First-principles data

AsNbO4 in P-1, triclinic by HSE06+D3 => average volume per atom 13.9 Å^3/atom
PdPtNi4B2 in Amm2, orthorhombic by HSE (remark: doubtful: it relaxed to a cell whose proportions differ from the given one's by over 8%) => average volume per atom 10.3 Å^3/atom
ScPd6Ga2 in C2/m, monoclinic by GGA-PBEsol => average volume per atom 15.0 Å^3/atom
MgTiO3 in P-1, triclinic by MACE-MPA-0 (machine-learned potential) => average volume per atom 14.7 Å^3/atom [expt.: MgTiO3 (R-3): volume 10.26 Å³/atom (diffraction)]
Fe3Pt5CoNi in Pm, monoclinic by GGA-PBEsol => average volume per atom 13.2 Å^3/atom
ordered K0.25Rb0.75Cl2F in I4/mmm, tetragonal by PET-MAD-S 1.6+D3(BJ) (machine-learned potential) => average volume per atom 25.7 Å^3/atom
SrSn2Te3 in C2/m, monoclinic by r²SCAN => average volume per atom 34.5 Å^3/atom
BaCa3Pt6Cu2 in R3m by r²SCAN => average volume per atom 18.7 Å^3/atom